Calculations on the (11-20) surface of InGa2AlSb4 [R3m] (6.6 Å film) with r2SCAN yield an ionisation energy of 4.9 eV. Calculations on a sheet of BiIn2SbTe6 with HSE06 (remark: doubtful) yield a conduction band minimum below the vacuum level of 5.0 eV. Calculations on a two-dimensional structure of GeSe2 with HSE06 yield a conduction band minimum below the vacuum level of 4.1 eV. Calculations on the (110) surface of GdC2 [I4/mmm] (5.2 Å film) with PBEsol (remark: not the ground state) yield a magnetization M of 2.3 μ_B/atom. With rev-vdW-DF2, we obtain for In_Sn in hexagonal SnMoSe4 [P-6m2] (1 in 4) a substitution energy E_sub of -0.2 eV. With PBEsol, we obtain for Hg_Sr in cubic SrCl2 (1 in 16) a substitution energy E_sub of 6.3 eV. With RPBE, we obtain for a two-dimensional structure of Mo4S6TeSe (remark: doubtful) a conduction band minimum below the vacuum level of 4.3 eV. Calculations on Br_Te in tetragonal InTe [I4/mcm] (under +1% of biaxial strain in the (001) plane, 1 in 16) with PBE yield a calculated HOMO-LUMO gap of 0.000 eV. Calculations on the (10-10) surface of trigonal Li5Al4 [P-3m1] (7.7 Å film) with PBE+D3(BJ) (remark: doubtful: it includes the strain energy of another functional's geometry) yield a surface energy of 1.2 J/m^2. With PW91, we obtain for triclinic SnGeSi2O8 [P1] (remark: doubtful: it includes the strain energy of another functional's geometry) an alloy formation enthalpy from the P21 parent compounds SnSiO4 and GeSiO4 of -1.439 meV per atom. With MACE-MPA-0 (machine-learned potential), we obtain for Li8Ag4Bi3Sb [P-43m] a maximum zone-centre phonon frequency ω_max of the modelled cell of 286.2 cm^-1. With revPBE, we obtain for the (11-20) surface of hexagonal AlVC2 [P6_3mc] (4.9 Å film) (remark: doubtful: it includes the strain energy of another functional's geometry) a surface energy of 2.0 J/m^2. With rev-vdW-DF2, we obtain for a two-dimensional structure of orthorhombic GeSe (3 layers) a calculated minimum direct band gap of 0.925 eV. Measurements on GeSe (Pnma) find a smallest direct gap of 1.52 eV (nanostructure, 4 layers, diffuse reflectance). Calculations on rhombohedral SnSb2Te4 [R-3m] with r2SCAN+rVV10 yield a calculated minimum direct band gap of 0.251 eV. With HSE06, we obtain for the (11-20) surface of hexagonal TiSiC2 [P6_3mc] (8.0 Å film) an ionisation energy of 4.7 eV. With PBEsol, we obtain for the (11-20) surface of hexagonal HfZr3 [P-6m2] (4.8 Å film) a mean density of states in a window of roughly ±0.2 eV centred on EF of 1.577 states/eV per atom. With HSE06, we obtain for the (11-20) surface of trigonal Al3P2As [P3m1] (5.9 Å film) an ionisation energy of 6.0 eV. With PBEsol, we obtain for the (010) surface of TiO2-II [Pbcn] (11.0 Å film) a surface energy of 1.0 J/m^2. In the lab, TiO2 (rutile, P42/mnm) shows a mean surface energy of 2.2 J/m² (anhydrous surface). Calculations on a two-dimensional structure of rhombohedral Sb2Se3 [R-3m] (1 layer) with LDA yield an ionisation energy of 5.7 eV. Experimentally, Sb2Se3 (orthorhombic, Pbnm setting, Pnma) has an ionisation energy of 5.13 eV ((100) face, XPS valence band edge and secondary electron cut-off). Calculations on Bi_Ti (site 1 of 2) in orthorhombic ZrTi3O8 [Cmmm] (1 in 6) with PBEsol (remark: doubtful) yield a net magnetic moment of the simulation cell (spin only) of 0.495 Bohr magnetons and a largest atomic spin magnetic moment of 0.096 Bohr magnetons. Calculations on a sheet of Ga2TeS with r2SCAN (remark: doubtful) yield an ionisation energy of 5.1 eV. With revPBE+D3(BJ), we obtain for monoclinic Sb4As2PNF2 [Cm] (remark: doubtful: the cell and its end members may not have kept one structure) an alloy formation enthalpy from the C2/m parent compounds Sb2AsPF and Sb2AsNF of 33.87 meV per atom. Calculations on orthorhombic TaWCN [Pmm2] with PET-OMAD-S (machine-learned potential) yield a G_Hill of 221.1 GPa, a polycrystalline Young's modulus (Hill) of 546.1 GPa and a Voigt-Reuss-Hill Poisson ratio ν_VRH of 0.235. With PBEsol, we obtain for In_Mg in C14 MgZn2 (1 in 12) an a of 5.150 angstrom, a c of 8.364 angstrom, an avg. dopant–NN distance (16 neighbors) of 3.073 angstrom and a change in average atomic volume of 0.825 %. Calculations on trigonal Ga2PAs [P3m1] with PBEsol yield a calculated minimum direct band gap of 0.825 eV. In the lab, GaP0.5As0.5 (alloy, F-43m) shows a smallest direct gap of 2.04 eV (polycrystal, 1e+17 carriers per cm³, 300 K, electroreflectance). With r2SCAN, we obtain for a neutral Sb vacancy (site 2 of 3) in BiSb3Te6 [Cm] (30-atom cell) a mean density of states in a window of roughly ±0.4 eV centred on EF of 0.191 states/eV per atom. Calculations on Sb_Te (next to 1 Hf and 2 Ti) in monoclinic HfTiSe2Te2 [Pm] (1 in 8) with r2SCAN+D3(BJ) yield a mean density of states in a window of roughly ±0.4 eV centred on EF of 0.284 states/eV per atom. With r2SCAN, we obtain for a neutral Fe-on-Cu antisite (10-fold site) in CuFeSe2 [P-42m] (32-atom cell, from the pure elements) (remark: doubtful: it includes the strain energy of another functional's geometry) a ΔEf of -0.2 eV. With PBE+D3(BJ), we obtain for a two-dimensional structure of monoclinic Bi2TeSe2 [C2/m] (2 layers) a cleavage energy of 0.4 J/m^2. With mBJ, we obtain for Pb_Li (3-fold site) in rhombohedral Li2CdZnF6 [R3] (1 in 8) a calculated largest gap near EF of 5.994 eV and a calculated HOMO-LUMO gap of 0.000 eV. Calculations on Cd_Ga (next to 1 Ga and 3 Se) in hexagonal Ga2SeS [P-6m2] (1 in 16) with PBE+D3(BJ) yield an a of 3.727 angstrom, a c of 15.33 angstrom, an avg. dopant–NN distance (4 neighbors) of 2.574 angstrom and a change in average atomic volume of -0.276 %. With PBEsol, we obtain for neutral C_i in cubic Au [Fm-3m] (27-atom cell, from the pure elements) a ΔEf of 4.4 eV.